## In₃P₂As (I4̄m2)
GGA-PBE results
calculated smallest direct gap: 0.306 eV

## CaPt5 (P6/mmm)
WC+SOC results
density of states within about 0.2 eV of the Fermi level: 0.594 states/eV per atom

## Ruddlesden-Popper distrontium titanate (I4/mmm), (001) biaxial strain, ε = -2%
r²SCAN results
remark: doubtful
mean electron effective mass: 0.62 m_e

## 4H-metallic silver (P6₃/mmc)
PET-OMat-S (machine-learned potential) results
volume: 18 Å³/atom
measured: volume = 18.04 Å³/atom (diffraction)